First-principles data

Formula; Space group; Case; Theory; Volume per atom [Å3/atom]; expt.
2H-copper indium oxide; -; -; PBEsol; 13.5; CuInO2 (R-3m): volume 13.60 Å³/atom (diffraction)
titanium dichloride (TiCl2); Fm-3m; -; PBE; 20.4; -
2H-ScCuO2; -; -; LDA; 12.1; volume 12.79 Å³/atom (250 K, diffraction)
niobium phosphide (NbP); P-6m2; -; LDA; 15.5; -
Mg2SeS; P4/mmm; -; PBEsol; 18.8; -
ZnCd3Se4; P-43m; -; PET-OMAD-S (machine-learned potential); 26.6; -
YAlN2; P3m1; +3% biaxial strain in the (0001) plane; MACE-MPA-0+D3(BJ) (machine-learned potential); 14.5; -
L1₁-ordered PtCu; -; +3% uniaxial strain along [0001]; EAM (force field); 13.0; -